Relaxed structures from a DFT study of C on S's site in Sb2S3 (Pnma)

They can include metastable forms and reference structures, such as a clean host or a free molecule. Learned potentials proposed many of the starting structures, and made any amorphous part.

A periodic cell (CS35Sb24, charge +5, atomic moments summing to 0.5 μB), relaxed in r2SCAN+rVV10 with forces of up to 0.26 eV/Å left:
60
Lattice="0 0 -11.2231 0 -11.4668 0 -11.522 0 0" pbc="T T T"
Sb -7.573 -10.252 -11.086
Sb -9.349 -6.877 -10.543
Sb -5.664 -6.849 -10.505
S -9.626 -1.353 -10.179
S -5.802 -1.349 -10.196
S -1.939 -1.292 -10.095
S -5.667 -9.134 -9.552
S -9.608 -9.086 -9.514
S -1.921 -8.902 -9.454
C -2.469 -7.447 -9.059
Sb -7.699 -2.539 -9.066
Sb -3.844 -2.455 -8.913
Sb -0.026 -2.467 -8.891
S -3.529 -6.286 -8.801
S -7.561 -6.23 -8.769
Sb -7.652 -8.313 -7.294
S -7.68 -0.625 -7.312
S -11.474 -0.517 -7.276
S -3.901 -0.519 -7.286
Sb -11.503 -8.667 -6.74
Sb -3.827 -8.702 -6.629
S -1.926 -3.44 -6.631
S -5.744 -3.559 -6.505
S -9.602 -3.548 -6.495
S -9.621 -7.176 -6.052
S -5.692 -7.199 -5.973
S -1.863 -7.274 -5.826
Sb -9.569 -1.222 -5.594
Sb -5.792 -1.225 -5.615
Sb -1.914 -1.24 -5.567
Sb -11.402 -4.541 -4.896
Sb -3.936 -4.54 -4.915
Sb -7.668 -4.668 -4.746
S -7.648 -10.062 -4.587
S -11.43 -10.025 -4.552
S -3.922 -10.061 -4.471
S -3.797 -2.357 -3.771
S -0.028 -2.339 -3.792
S -7.675 -2.41 -3.72
Sb -5.837 -8.857 -3.299
Sb -9.463 -8.846 -3.348
Sb -1.86 -8.864 -3.187
S -9.623 -5.26 -3.054
S -5.716 -5.279 -3.06
S -1.873 -5.27 -2.837
S -1.856 -10.966 -1.859
S -9.561 -10.881 -1.804
S -5.766 -10.845 -1.725
Sb -5.746 -3.213 -1.652
Sb -9.547 -3.186 -1.641
Sb -1.89 -3.005 -1.609
S -11.457 -7.977 -1.294
S -3.782 -7.974 -1.187
S -7.69 -7.919 -0.952
Sb -1.79 -6.2 -0.523
S -7.663 -4.269 -0.29
Sb -11.372 -10.252 -0.199
S -3.737 -4.206 -0.222
S -0.013 -4.173 -0.197
Sb -3.766 -10.25 -0.087

A periodic cell (CS35Sb24, charge +6), relaxed in r2SCAN+rVV10 with forces of up to 0.16 eV/Å left:
60
Lattice="0 0 -11.2231 0 -11.4668 0 -11.522 0 0" pbc="T T T"
Sb -10.92 -10.915 -11.101
Sb -5.879 -6.928 -10.635
Sb -9.646 -7.017 -10.475
C -2.823 -8.014 -10.206
S -9.702 -1.496 -10.237
S -5.765 -1.426 -10.225
S -1.992 -1.441 -10.246
S -1.887 -9.309 -9.651
Sb -1.388 -4.785 -9.6
S -9.601 -9.31 -9.544
S -5.731 -9.108 -9.393
S -3.267 -6.755 -9.135
S -7.815 -6.296 -8.897
Sb -3.874 -2.465 -8.94
Sb -7.565 -2.484 -8.757
Sb -11.4 -2.33 -8.578
S -11.135 -6.121 -8.545
Sb -7.412 -8.437 -7.537
S -3.879 -0.469 -7.376
S -7.711 -0.373 -7.43
S -0.064 -0.306 -7.3
Sb -3.682 -8.524 -6.951
Sb -11.517 -8.309 -7
S -9.686 -3.266 -6.778
S -5.939 -3.315 -6.71
S -1.931 -3.367 -6.615
S -5.619 -7.146 -6.281
S -9.629 -7.206 -5.851
S -1.899 -7.153 -5.829
Sb -5.787 -1.039 -5.776
Sb -9.68 -1.076 -5.578
Sb -2.031 -1.164 -5.477
Sb -0.037 -4.523 -4.957
Sb -3.846 -4.565 -4.897
Sb -7.656 -4.625 -4.771
S -11.476 -9.977 -4.654
S -3.754 -9.959 -4.636
S -7.661 -9.887 -4.546
S -3.904 -2.278 -3.937
S -0.004 -2.26 -3.915
S -7.823 -2.343 -3.774
Sb -9.588 -8.594 -3.665
Sb -1.841 -8.955 -3.334
Sb -5.766 -8.883 -3.271
S -1.984 -5.213 -3.268
S -5.761 -5.195 -3.153
S -9.644 -5.259 -3.144
S -1.72 -11.073 -1.947
S -5.591 -10.944 -1.909
S -9.388 -10.912 -1.776
Sb -9.419 -3.171 -1.826
Sb -2.009 -3.244 -1.689
Sb -5.744 -3.15 -1.521
S -7.504 -8.031 -1.039
S -3.509 -8.057 -0.56
S -0.262 -4.735 -0.512
S -3.848 -4.368 -0.394
S -7.648 -4.262 -0.369
Sb -3.344 -10.756 -0.136
Sb -7.376 -10.402 -0.146

A periodic cell (CS35Sb24, charge +5, atomic moments summing to 0.6 μB), relaxed in r2SCAN+rVV10 with forces of up to 0.23 eV/Å left:
60
Lattice="0 0 -11.2231 0 -11.4668 0 -11.522 0 0" pbc="T T T"
Sb -0.373 -10.88 -10.855
Sb -7.362 -10.899 -10.806
Sb -5.889 -6.969 -10.534
Sb -2.045 -6.934 -10.417
Sb -9.665 -6.374 -10.258
S -9.656 -1.482 -10.213
S -5.824 -1.52 -10.168
S -1.867 -1.467 -10.222
S -9.814 -8.914 -10.069
S -5.926 -9.261 -9.482
S -1.962 -9.276 -9.504
S -3.877 -6.397 -8.781
Sb -7.736 -2.588 -8.802
Sb -0.007 -2.573 -8.82
S -7.761 -6.227 -8.638
S -0.14 -6.212 -8.609
Sb -3.885 -2.512 -8.629
S -7.729 -0.48 -7.436
S -0.026 -0.499 -7.419
S -3.851 -0.401 -7.395
Sb -3.908 -8.415 -7.067
Sb -7.771 -8.344 -7.105
Sb -0.088 -8.299 -7.112
S -5.73 -3.317 -6.775
S -9.623 -3.386 -6.666
S -1.983 -3.356 -6.698
S -5.83 -7.199 -6.001
S -2.001 -7.236 -5.883
S -9.689 -7.111 -5.916
Sb -9.623 -1.118 -5.665
Sb -5.789 -1.105 -5.636
Sb -1.937 -1.115 -5.618
Sb -11.513 -4.497 -4.859
Sb -7.709 -4.522 -4.83
Sb -3.833 -4.545 -4.842
S -0.071 -10.005 -4.58
S -7.859 -9.888 -4.526
S -3.918 -9.932 -4.38
S -7.65 -2.233 -3.95
S -3.894 -2.253 -3.933
S -0.048 -2.222 -3.932
Sb -9.763 -8.596 -3.571
Sb -1.945 -8.852 -3.301
S -1.943 -5.193 -3.166
S -9.601 -5.112 -3.164
Sb -5.931 -8.839 -3.13
S -5.78 -5.242 -3.144
S -5.933 -10.965 -1.702
S -1.925 -10.922 -1.688
Sb -5.726 -3.26 -1.584
Sb -1.966 -3.197 -1.599
S -9.789 -10.317 -1.522
Sb -9.601 -3.107 -1.524
S -3.969 -8.066 -0.977
S -8.034 -7.892 -1.007
C -8.945 -9.247 -0.364
S -0.004 -4.311 -0.414
S -7.7 -4.304 -0.332
S -3.817 -4.349 -0.304
Sb -3.876 -10.365 -0.043

A periodic cell (CS35Sb24, charge +3, atomic moments summing to 0.5 μB), relaxed in r2SCAN+rVV10 with forces of up to 0.28 eV/Å left:
60
Lattice="0 0 -11.2231 0 -11.4668 0 -11.522 0 0" pbc="T T T"
Sb -5.726 -6.962 -10.61
Sb -9.594 -6.647 -10.498
C -0.014 -9.704 -10.428
Sb -1.782 -6.65 -10.376
S -9.613 -1.376 -10.054
S -5.801 -1.373 -10.143
S -1.991 -1.376 -10.057
S -10.035 -9.178 -9.798
S -1.509 -9.184 -9.771
S -5.75 -9.154 -9.482
S -7.867 -6.324 -8.801
S -3.638 -6.319 -8.789
Sb -7.661 -2.465 -8.801
Sb -3.928 -2.46 -8.821
Sb -0.037 -2.482 -8.789
S -11.509 -6.109 -8.634
S -7.674 -0.457 -7.284
S -3.886 -0.46 -7.28
S -0.029 -0.472 -7.277
Sb -7.703 -8.35 -7.16
Sb -3.82 -8.344 -7.174
Sb -11.518 -8.205 -7.116
S -9.599 -3.381 -6.548
S -5.775 -3.371 -6.514
S -1.952 -3.384 -6.53
S -5.762 -7.102 -6.195
S -9.586 -7.121 -5.878
S -1.924 -7.129 -5.882
Sb -9.613 -1.127 -5.543
Sb -5.776 -1.111 -5.535
Sb -1.941 -1.122 -5.544
Sb -7.7 -4.499 -4.79
Sb -3.841 -4.509 -4.775
Sb -0.015 -4.484 -4.793
S -0.03 -9.942 -4.649
S -7.731 -9.796 -4.553
S -3.854 -9.778 -4.544
S -7.69 -2.262 -3.768
S -0.01 -2.224 -3.811
S -3.877 -2.274 -3.747
Sb -9.68 -8.707 -3.483
Sb -1.888 -8.707 -3.462
Sb -5.768 -8.696 -3.15
S -5.77 -5.234 -3.042
S -9.62 -5.145 -3.047
S -1.912 -5.139 -3.042
S -9.544 -10.855 -1.933
S -2.026 -10.851 -1.943
S -5.808 -10.867 -1.825
Sb -5.755 -3.236 -1.524
Sb -9.578 -3.146 -1.523
Sb -1.939 -3.124 -1.525
S -7.687 -7.959 -0.988
S -3.897 -7.99 -1.049
Sb -0.036 -11.458 -0.511
S -7.735 -4.29 -0.213
S -3.798 -4.255 -0.224
S -0.005 -4.176 -0.232
Sb -7.751 -10.295 -0.105
Sb -3.888 -10.304 -0.125

A periodic cell (CS35Sb24, charge +1, atomic moments summing to 0.5 μB), relaxed in r2SCAN+rVV10 with forces of up to 0.16 eV/Å left:
60
Lattice="0 0 -11.2231 0 -11.4668 0 -11.522 0 0" pbc="T T T"
Sb -3.857 -10.17 -11.15
Sb -11.431 -10.532 -10.621
Sb -5.954 -6.852 -10.569
Sb -2.019 -6.889 -10.5
Sb -9.686 -6.76 -10.33
S -5.716 -1.412 -10.21
S -1.913 -1.436 -10.167
S -9.503 -1.498 -10.126
S -9.658 -9.146 -9.545
S -1.869 -9.167 -9.44
S -5.722 -9.081 -9.442
Sb -7.585 -2.573 -8.894
Sb -11.48 -2.545 -8.877
Sb -3.821 -2.523 -8.924
S -7.859 -6.25 -8.797
S -3.703 -6.172 -8.789
S -11.518 -6.158 -8.62
Sb -3.918 -8.244 -7.358
S -11.467 -0.484 -7.402
S -7.605 -0.515 -7.398
S -3.804 -0.488 -7.415
Sb -11.407 -8.167 -7.116
Sb -7.713 -8.469 -6.759
S -9.528 -3.369 -6.629
S -5.683 -3.401 -6.582
S -1.857 -3.388 -6.631
S -5.771 -7.04 -6.084
S -1.912 -7.135 -5.96
S -9.56 -7.104 -5.792
Sb -1.899 -1.125 -5.653
Sb -9.54 -1.113 -5.646
Sb -5.728 -1.102 -5.647
Sb -3.762 -4.467 -4.855
Sb -11.434 -4.48 -4.831
Sb -7.597 -4.487 -4.844
S -3.906 -9.945 -4.678
S -7.631 -9.889 -4.588
S -0.123 -9.91 -4.537
S -11.445 -2.205 -3.88
S -7.619 -2.218 -3.862
S -3.762 -2.21 -3.874
Sb -2.094 -8.591 -3.713
Sb -5.806 -8.836 -3.344
S -9.533 -5.14 -3.096
S -5.676 -5.145 -3.116
S -1.821 -5.108 -3.098
Sb -10.379 -8.961 -2.592
S -5.697 -10.86 -1.816
S -1.824 -10.481 -1.799
S -9.484 -11.084 -1.69
Sb -9.524 -3.124 -1.601
Sb -5.66 -3.144 -1.576
Sb -1.826 -3.097 -1.56
C -0.498 -9.55 -1.217
S -7.644 -7.988 -0.994
S -3.869 -7.898 -0.91
S -3.709 -4.262 -0.321
S -11.438 -4.203 -0.305
S -7.58 -4.239 -0.349
Sb -7.615 -10.316 -0.122

A periodic cell (CS35Sb24), relaxed in r2SCAN+rVV10 with forces of up to 0.29 eV/Å left:
60
Lattice="0 0 -11.2231 0 -11.4668 0 -11.522 0 0" pbc="T T T"
Sb -11.307 -10.694 -11.176
Sb -7.541 -10.228 -11.165
Sb -10.331 -7.253 -10.538
Sb -6.123 -6.811 -10.456
S -9.56 -1.577 -10.154
S -5.741 -1.44 -10.179
S -1.938 -1.496 -10.128
Sb -2.254 -6.462 -10.039
S -1.703 -8.933 -9.912
S -5.723 -9.115 -9.55
S -9.618 -9.353 -9.381
Sb -11.501 -2.639 -8.871
Sb -7.619 -2.58 -8.865
Sb -3.857 -2.601 -8.921
S -7.824 -6.24 -8.734
S -0.134 -6.283 -8.599
S -4.006 -6.173 -8.463
S -11.493 -0.588 -7.405
S -3.829 -0.572 -7.378
S -7.649 -0.532 -7.408
Sb -7.684 -8.27 -7.311
Sb -3.794 -8.453 -6.784
Sb -0.073 -8.505 -6.847
S -9.565 -3.474 -6.639
S -5.741 -3.463 -6.575
S -1.886 -3.449 -6.614
S -9.621 -7.211 -5.96
S -5.762 -7.189 -5.903
S -1.901 -7.243 -5.662
Sb -9.6 -1.163 -5.667
Sb -1.903 -1.19 -5.613
Sb -5.699 -1.145 -5.628
Sb -11.467 -4.56 -4.861
Sb -3.823 -4.556 -4.868
Sb -7.62 -4.543 -4.848
S -11.333 -10.103 -4.744
S -4.006 -10.027 -4.695
S -7.707 -10.061 -4.533
S -11.488 -2.29 -3.886
S -3.803 -2.274 -3.886
S -7.663 -2.317 -3.819
Sb -9.623 -8.938 -3.466
Sb -5.754 -8.919 -3.375
S -9.582 -5.231 -3.108
S -5.703 -5.189 -3.101
S -1.899 -5.166 -3.086
Sb -1.444 -8.413 -2.049
S -9.62 -10.908 -1.772
S -5.687 -10.94 -1.785
S -1.837 -10.864 -1.808
Sb -9.562 -3.228 -1.588
Sb -5.752 -3.15 -1.601
Sb -1.861 -3.181 -1.544
S -3.721 -8.014 -1.182
S -7.688 -8.01 -0.975
S -11.483 -4.346 -0.32
S -7.613 -4.314 -0.333
S -3.803 -4.253 -0.319
Sb -3.765 -10.313 -0.104
C -0.527 -8.587 -0.001

A periodic cell (CS35Sb24, charge +1, atomic moments summing to 0.5 μB), relaxed in r2SCAN+rVV10 with forces of up to 0.12 eV/Å left:
60
Lattice="0 0 -11.2231 0 -11.4668 0 -11.522 0 0" pbc="T T T"
Sb -7.407 -10.336 -11.143
Sb -3.54 -10.255 -11.15
Sb -5.7 -6.897 -10.469
Sb -1.735 -6.94 -10.412
Sb -9.698 -6.904 -10.23
S -9.734 -1.36 -10.15
S -5.885 -1.419 -10.146
S -2.061 -1.403 -10.109
S -5.788 -9.218 -9.474
S -1.76 -9.196 -9.429
S -9.62 -9.12 -9.131
Sb -7.824 -2.49 -8.901
Sb -3.95 -2.529 -8.862
Sb -0.109 -2.475 -8.884
S -3.836 -6.295 -8.706
S -7.655 -6.226 -8.639
S -0.04 -6.256 -8.455
Sb -11.495 -8.504 -7.348
Sb -7.628 -8.317 -7.252
S -7.788 -0.504 -7.327
S -3.975 -0.528 -7.325
S -0.094 -0.491 -7.301
Sb -3.862 -8.263 -7.104
S -9.702 -3.424 -6.553
S -2.034 -3.435 -6.582
S -5.871 -3.468 -6.529
S -9.615 -7.305 -5.901
S -5.712 -7.133 -5.858
S -1.976 -7.259 -5.821
Sb -9.726 -1.164 -5.56
Sb -5.89 -1.184 -5.605
Sb -2.049 -1.195 -5.563
Sb -3.964 -4.553 -4.786
Sb -7.78 -4.533 -4.809
Sb -0.124 -4.543 -4.818
S -7.504 -10.019 -4.499
S -3.803 -10.044 -4.479
S -11.517 -10.005 -4.387
S -7.789 -2.288 -3.806
S -3.941 -2.276 -3.798
S -0.119 -2.275 -3.849
Sb -8.874 -8.134 -3.583
Sb -1.948 -8.705 -3.525
Sb -5.659 -8.904 -3.266
C -10.43 -9.642 -3.009
S -5.861 -5.197 -3.039
S -2.002 -5.183 -3.031
S -9.769 -5.145 -3.035
S -9.662 -11.059 -2.223
S -5.655 -10.908 -1.665
S -1.787 -10.826 -1.737
Sb -5.853 -3.182 -1.525
Sb -2.008 -3.178 -1.513
Sb -9.698 -3.149 -1.456
S -3.74 -7.969 -0.871
Sb -11.251 -9.734 -0.84
S -7.837 -8.089 -0.811
S -7.778 -4.292 -0.249
S -3.921 -4.276 -0.248
S -0.073 -4.241 -0.196

A periodic cell (CS35Sb24, charge +3, atomic moments summing to 0.6 μB), relaxed in r2SCAN+rVV10 with forces of up to 0.28 eV/Å left:
60
Lattice="0 0 -11.2231 0 -11.4668 0 -11.522 0 0" pbc="T T T"
Sb -5.717 -6.966 -10.66
C -11.516 -9.699 -10.474
Sb -9.598 -6.663 -10.519
Sb -1.775 -6.649 -10.419
S -5.795 -1.377 -10.19
S -9.604 -1.384 -10.098
S -1.982 -1.378 -10.11
S -10.014 -9.188 -9.827
S -1.49 -9.184 -9.817
S -5.734 -9.166 -9.544
Sb -3.919 -2.461 -8.865
S -7.848 -6.343 -8.847
S -3.627 -6.324 -8.829
Sb -7.654 -2.474 -8.848
Sb -0.03 -2.488 -8.839
S -11.492 -6.119 -8.673
S -7.672 -0.462 -7.332
S -3.883 -0.459 -7.328
S -0.028 -0.477 -7.327
Sb -7.689 -8.358 -7.18
Sb -3.795 -8.344 -7.2
Sb -11.492 -8.221 -7.147
S -9.596 -3.384 -6.598
S -5.766 -3.373 -6.563
S -1.951 -3.387 -6.579
S -5.745 -7.101 -6.232
S -9.568 -7.124 -5.922
S -1.901 -7.13 -5.925
Sb -9.616 -1.131 -5.589
Sb -5.783 -1.112 -5.585
Sb -1.942 -1.123 -5.594
Sb -7.699 -4.502 -4.837
Sb -3.839 -4.508 -4.826
Sb -0.012 -4.487 -4.844
S -0.012 -9.947 -4.694
S -7.71 -9.8 -4.593
S -3.827 -9.775 -4.588
S -0.006 -2.227 -3.863
S -7.687 -2.262 -3.821
S -3.871 -2.276 -3.794
Sb -9.661 -8.735 -3.498
Sb -1.866 -8.711 -3.497
Sb -5.747 -8.693 -3.188
S -9.612 -5.15 -3.098
S -5.769 -5.23 -3.089
S -1.905 -5.143 -3.092
S -9.52 -10.87 -1.977
S -2 -10.855 -1.989
S -5.777 -10.873 -1.872
Sb -9.571 -3.156 -1.565
Sb -5.747 -3.233 -1.569
Sb -1.934 -3.129 -1.576
S -3.873 -7.991 -1.099
S -7.662 -7.971 -1.045
Sb -0.013 -11.456 -0.551
S -7.722 -4.292 -0.258
S -3.792 -4.257 -0.273
S -11.52 -4.185 -0.28
Sb -3.858 -10.301 -0.168
Sb -7.694 -10.298 -0.142

A periodic cell (CS71Sb48, charge +5, atomic moments summing to 0.7 μB), relaxed in r2SCAN+rVV10:
120
Lattice="0 11.4668 -11.2231 0 -11.4668 -11.2231 -11.522 0 -11.2231" pbc="T T T"
Sb -9.615 -1.173 -28.098
Sb -11.518 -4.502 -27.368
S -7.775 1.44 -26.89
S -11.518 -2.295 -26.287
S -7.646 -2.253 -26.345
Sb -9.694 2.867 -26.282
S -9.579 6.289 -25.579
S -9.549 -5.212 -25.542
S -5.74 0.492 -24.223
S -10.018 0.681 -24.218
Sb -9.603 -3.195 -24.016
Sb -5.758 -3.184 -23.927
S -7.753 3.354 -23.449
S -7.677 -4.274 -22.719
S -7.71 7.136 -22.734
Sb -3.861 1.079 -22.572
Sb -7.644 1.177 -22.294
Sb -5.9 4.511 -21.8
Sb -9.566 -6.875 -21.706
S -1.877 -1.448 -21.464
Sb -9.676 4.513 -21.493
S -9.627 10.011 -21.457
S -9.72 -1.534 -21.398
S -5.701 -1.471 -21.37
S -5.846 2.226 -20.765
S -9.635 -9.125 -20.637
S -9.602 2.162 -20.648
S -1.904 2.337 -20.64
Sb -11.513 8.918 -20.173
Sb -3.776 -2.542 -20.143
Sb -7.725 8.917 -20.134
S -7.596 -6.294 -19.98
Sb -11.52 -2.756 -19.972
S -7.818 5.122 -19.968
S -3.948 5.171 -19.984
Sb -7.557 -2.536 -19.929
Sb -0.002 3.047 -18.821
S 0.001 -0.534 -18.654
S -3.76 -0.501 -18.632
S -7.685 -0.433 -18.61
S -7.756 10.963 -18.636
Sb -7.569 -8.282 -18.467
Sb -3.959 3.181 -18.473
Sb -7.718 3.064 -18.188
S -5.788 -3.341 -17.982
S -5.731 8.115 -17.964
S -9.583 -3.394 -17.869
S -1.893 -3.459 -17.812
S -9.623 8.01 -17.819
S -9.504 -7.202 -17.232
S -5.703 -7.132 -17.166
S -5.834 4.327 -17.17
S -2.034 4.268 -17.234
S -1.924 -7.165 -17.065
S -9.616 4.3 -17.064
Sb -1.896 -1.172 -16.874
Sb -5.688 -1.119 -16.897
Sb -5.826 10.342 -16.894
Sb -9.522 -1.17 -16.779
Sb -3.803 -4.56 -15.99
Sb -7.662 -4.543 -16.032
S -0.012 1.47 -16.029
Sb -7.705 6.909 -15.987
Sb -3.86 6.927 -16.041
S -3.871 -9.959 -15.761
S -7.667 1.518 -15.761
S -3.762 1.437 -15.665
S -11.52 -2.267 -15.094
S -3.879 -2.251 -15.13
S -7.659 -2.23 -15.14
Sb -1.849 2.871 -15.057
S -3.858 9.237 -15.142
Sb -1.946 -8.856 -14.487
Sb -9.603 2.614 -14.482
Sb -5.837 -8.883 -14.409
Sb -5.699 2.591 -14.41
S -1.938 6.289 -14.358
S -5.783 -5.188 -14.295
S -1.966 -5.211 -14.322
S -5.733 6.281 -14.295
S -9.616 0.513 -13.051
S -1.912 -10.954 -13.047
S -5.792 0.498 -13.004
S -1.524 0.701 -12.986
Sb -1.923 -3.195 -12.788
Sb -9.606 -3.168 -12.74
Sb -5.769 -3.191 -12.704
Sb -1.914 8.303 -12.743
C -0.009 0.625 -12.351
S -3.853 -8.055 -12.217
S -0.006 -8.016 -12.23
S -7.68 3.416 -12.217
S -3.791 3.361 -12.227
S -0.001 -4.344 -11.596
S 0.001 7.136 -11.572
S -3.843 -4.282 -11.501
S -3.812 7.148 -11.512
Sb -7.667 1.082 -11.357
Sb -0.002 -10.311 -11.311
Sb -3.886 1.192 -11.063
Sb -5.659 4.519 -10.575
Sb -1.991 -6.882 -10.487
Sb -1.878 4.525 -10.268
S -1.83 -1.546 -10.167
S -5.805 -1.478 -10.149
Sb -0.002 0.377 -10.034
S -5.696 2.233 -9.538
S -1.941 2.178 -9.42
S -0.009 -6.214 -8.733
Sb -3.945 -2.546 -8.723
S -3.735 5.136 -8.736
S -0.012 5.144 -8.556
S -0.001 -0.577 -7.408
S -3.84 -0.448 -7.388
Sb -3.819 3.08 -6.983
Sb -0.007 3.083 -6.914
S -1.934 -3.392 -6.639
Sb -2.001 -1.164 -5.555
Sb -0.004 -4.528 -4.83
S -0.007 1.492 -4.537

A periodic cell (CS71Sb48, charge -2), relaxed in r2SCAN+rVV10:
120
Lattice="0 11.4668 -11.2231 0 -11.4668 -11.2231 -11.522 0 -11.2231" pbc="T T T"
Sb -11.498 3.214 -29.59
Sb -9.615 -1.14 -28.048
Sb -11.513 -4.557 -27.292
S -7.513 1.436 -27.158
S -7.688 -2.268 -26.347
S -9.596 -5.198 -25.558
S -9.596 6.258 -25.552
Sb -10.131 2.829 -25.133
S -5.719 0.507 -24.275
S -9.594 0.56 -24.252
Sb -9.602 -3.197 -24.003
Sb -5.749 -3.176 -24.029
S -7.651 3.401 -23.521
S -11.517 -8.049 -23.438
C -11.359 3.158 -23.246
S -11.519 -4.302 -22.767
S -7.676 -4.3 -22.777
S -11.503 7.168 -22.783
S -7.67 7.17 -22.78
Sb -7.646 1.14 -22.554
Sb -3.828 1.183 -22.503
Sb -11.514 -10.295 -22.432
Sb -11.517 1.137 -22.392
Sb -9.798 4.33 -21.973
Sb -9.547 -6.917 -21.602
Sb -5.845 4.59 -21.629
S -9.58 -1.487 -21.397
S -5.758 -1.47 -21.405
S -1.911 -1.465 -21.395
S -9.593 9.999 -21.377
S -9.6 -9.204 -20.677
S -9.549 2.223 -20.688
S -5.762 2.294 -20.717
S -1.918 2.284 -20.696
Sb -7.667 -2.593 -20.152
Sb -11.516 -2.569 -20.122
Sb -3.828 -2.566 -20.14
Sb -11.519 8.913 -20.115
Sb -7.676 8.882 -20.132
S -3.852 -6.185 -19.988
S -3.847 5.223 -19.954
S -7.657 5.253 -19.959
S -11.509 -6.265 -19.917
S -7.658 -6.296 -19.888
S -7.678 -0.554 -18.63
S -11.52 -0.532 -18.633
S -3.852 -0.538 -18.624
S -0.007 -0.515 -18.609
S -7.674 10.923 -18.616
Sb -7.688 3.263 -18.49
Sb -3.854 3.222 -18.439
Sb -7.669 -8.399 -18.203
S -9.607 -3.458 -17.855
S -5.75 -3.463 -17.839
S -1.922 -3.427 -17.839
S -5.759 8.032 -17.825
S -9.607 8.063 -17.831
S -1.885 -7.105 -17.214
S -9.637 4.332 -17.224
S -9.585 -7.177 -17.114
S -5.733 -7.168 -17.127
S -5.745 4.278 -17.12
S -1.94 4.299 -17.142
Sb -9.607 -1.18 -16.884
Sb -5.773 -1.187 -16.873
Sb -1.927 -1.157 -16.851
Sb -5.815 10.354 -16.852
Sb -7.659 -4.579 -16.093
Sb -3.824 -4.563 -16.081
Sb -7.675 6.923 -16.119
Sb -3.87 6.905 -16.093
S -3.748 -10.048 -15.847
S -11.517 1.41 -15.812
S -7.736 1.419 -15.803
S -3.93 1.38 -15.81
S -0.08 1.518 -15.668
S -11.517 -2.309 -15.104
S -7.682 -2.308 -15.113
S -3.833 -2.295 -15.1
S -0.001 -2.271 -15.101
S -3.817 9.16 -15.078
Sb -5.743 -8.961 -14.673
Sb -2.069 2.482 -14.566
Sb -1.895 -8.964 -14.542
Sb -9.625 2.496 -14.495
Sb -5.84 2.497 -14.507
S -5.755 -5.213 -14.335
S -1.907 -5.204 -14.323
S -1.909 6.23 -14.327
S -5.775 6.271 -14.346
S -1.902 -10.966 -12.997
S -9.626 0.488 -12.98
S -5.808 0.468 -13.01
S -1.931 0.505 -12.979
Sb -9.598 -3.19 -12.814
Sb -5.764 -3.189 -12.808
Sb -1.924 -3.183 -12.787
Sb -1.921 8.267 -12.846
S -7.717 3.404 -12.261
S -3.89 3.357 -12.302
S -3.792 -8.025 -12.236
S -3.84 -4.302 -11.556
S -3.847 7.179 -11.573
Sb -3.84 1.126 -11.25
Sb -7.669 1.183 -11.234
Sb -1.585 4.3 -11.13
Sb -1.934 -6.953 -10.524
Sb -5.714 4.612 -10.328
S -5.767 -1.477 -10.167
S -1.933 -1.49 -10.167
S -1.922 2.313 -9.649
S -5.748 2.287 -9.473
Sb -3.846 -2.567 -8.888
S -0.035 5.156 -8.944
S -3.833 -0.524 -7.409
Sb -3.81 3.317 -7.288
Sb -0.001 3.271 -7.322
S -1.919 -3.45 -6.633
Sb -1.947 -1.173 -5.649
Sb -0.002 -4.568 -4.872
